DFT results

crystal  space group  case  observed  theory  remark  calculated VBM–CBM gap [eV]
CoSnF6  Fm-3m  -  -  GGA-PBEsol  doubtful: the run may have ended in a false, metastable or unconverged electronic or spin state  0.00
CsCl-type rubidium iodide  -  -1% biaxial strain parallel to (001)  unstrained RbI (rocksalt, Fm-3m): band gap 6.1 eV  PW91  -  3.60
TaNbO₅  P2₁/m, no. 11  +0.8% biaxial strain parallel to (001)  -  GGA-PBEsol  -  2.09
IrAl₃  Pmm2, no. 25  -  -  GGA-PBE  -  0.00
SrCaZr2O6  P4/mmm  -  -  r²SCAN  -  3.85
SiGeO₄  Cmmm, no. 65  -  -  HSE  -  4.95
Ge₃Si₃N₈  C2, no. 5  [001] axis strained uniaxially by +0.8%  -  HSE03  -  4.24
Pb2CdS2Se  P3m1  -  -  GGA-PBE  -  0.62
Cu4OS  P-43m  -2% uniaxial strain along [111]  -  HSE  -  2.39
trigonal GST-225  -  -  optical gap 0.5 eV (hexagonal)  HSE  -  0.59
SeO₂ (selenium(IV) oxide)  Pmc2₁, no. 26  -1% biaxial strain parallel to (001)  -  PBEsol+D3(BJ)  -  3.45
Al₂PSb  R3m, no. 160  -  -  GW (G₀W₀@PBE)  -  1.24
NaAlO₂ (sodium metaaluminate)  Fd3̄m, no. 227  -  -  WC  -  1.49
BN (boron nitride)  P6̄m2, no. 187  (0001) biaxial strain, ε_∥ = -2.4%, ε_⊥ = 0  unstrained BN (P-6m2): optical gap 6.04 eV (deep-UV cryogenic micro-photoluminescence of the exciton)  GW (G₀W₀@PBE)  -  6.14
Nb₂CoAl  F4̄3m, no. 216  -  -  GGA-PBE  -  0.00
Zn₄TeSeS₂  Cm, no. 8  -  -  r²SCAN  -  1.43